Simulation summary

- monoclinic calcium carbide-III: PBEsol energy relative to the I4/mmm structure -5.34 meV/atom
- scandium arsenide (ScAs) [Fm-3m], pressure: 16 GPa: LDA density of states within about 0.2 eV of the Fermi level 0.130 states/eV per atom
- ordered Cd0.5Zn0.5Te [P3m1], +1.6% strain applied along the [1-100] axis: PBE calculated band gap 0.76 eV
- LaScS2Cl2 [R3m], pressure: 6 GPa: PBE lattice constant a 4.587 Å, lattice constant c 21.86 Å, density 3.988 g/cm³, mean distance to the nearest neighbour 2.658 Å
- ordered In0.5Al0.5P0.5Sb0.5 [Pmm2], +1.2% strain applied along the [001] axis: GW (G0W0 from PBE) calculated band gap 0.62 eV
- Ga3NPAs [P3m1], (11-20)-plane biaxial strain: +3.6%, cell clamped out of plane: PBEsol density of states within about 0.2 eV of the Fermi level 0.094 states/eV per atom, energy relative to the unstrained cell 28.17 meV/atom, mean in-plane stress, positive in tension 6.305 GPa
- rutile tin dioxide, +2% equibiaxial strain in (001): PBEsol energy relative to the unstrained cell 8.175 meV/atom, mean in-plane stress, positive in tension 5.464 GPa
- HfNb3O8 [Immm], -3% equibiaxial strain in (001): MACE-MPA-0 (machine-learned potential) energy relative to the unstrained cell 36.81 meV/atom, mean in-plane stress, positive in tension -17.39 GPa
- GaSc2B3Sb6 [P3m1]: PET-MAD-S 1.6 (machine-learned potential) volume 23.5 Å³/atom
- ordered Mg0.5Cd0.5SnO3 [R3]: PBE+D3(BJ) calculated band gap 1.58 eV
- As2Se3, sheet, -2.4% uniaxial strain along a shortest lattice vector: LDA transverse strain in the plane 1.133 %
- TaWS4 [Cm], +1.2% strain applied along the [100] axis: r²SCAN (remark: doubtful: the average over energy may be far from the value at the Fermi level itself, and can even change the other way) density of states within about 0.4 eV of the Fermi level 0.283 states/eV per atom
- HfTa2Nb2N5 [I4mm], +1.6% equibiaxial strain in (001): MACE-MPA-0 (machine-learned potential) energy relative to the unstrained cell 9.614 meV/atom, mean in-plane stress, positive in tension 8.332 GPa
- ordered Mg0.5Zn0.5Se [P6_3mc]: PBE0@PBE calculated smallest direct gap 3.541 eV
- HfMoV2O8 [P2]: PBE formation energy -2.42 eV/atom
- ordered GaTe0.25Se0.25S0.5, isolated sheet, strained +4% along both in-plane axes: r²SCAN (remark: doubtful) electron affinity 4.60 eV
- niobium pentoxide (Nb2O5) [P2_1/m]: PBE+D3(BJ) energy relative to the Pbam structure -34.53 meV/atom
- Ga2SbCl [P-6m2], at 2 GPa: rSCAN density of states within about 0.2 eV of the Fermi level 0.263 states/eV per atom
- Cs2LiAlH6 [Fm-3m]: PBE formation energy -0.21 eV/atom
- ordered Zr0.5Ti0.5O2 [I4_1/amd], +0.5% equibiaxial strain in (100): PBE lattice constant c 6.461 Å, density 4.447 g/cm³, mean distance to the nearest neighbour 1.866 Å, shortest distance from Ti to its first shell of neighbours 1.813 Å, longest distance from Ti to its first shell of neighbours 1.817 Å, strain normal to the (100) plane -0.393 % [measured: unstrained Zr0.5Ti0.5O2 (orthorhombic, Pbcn): density = 5.15 g/cm³ (theoretical density from unit cell)]
- ordered LiTa0.5Nb0.5O3 [R-3], +1% strain applied along the [1-100] axis: PBEsol lattice constant a 5.204 Å, lattice constant c 13.68 Å, density 5.992 g/cm³, mean distance to the nearest neighbour 1.984 Å, shortest distance from Ta to its first shell of neighbours 1.983 Å, longest distance from Ta to its first shell of neighbours 1.987 Å
- Ca2MgCr2O7 [Cmc2_1]: PBE+U lattice constant a 19.28 Å, lattice constant b 5.181 Å, lattice constant c 5.384 Å
- breithauptite (NiSb) [P63/mmc], -2% biaxial strain in the (0001) plane: r²SCAN volume 16.7 Å³/atom [measured: unstrained NiSb (P63/mmc): volume = 17.28 Å³/atom (diffraction)]
- ordered Al0.5Ga0.5N [P3m1], -1.5% strain applied along the [1-100] axis: PBE calculated smallest direct gap 2.648 eV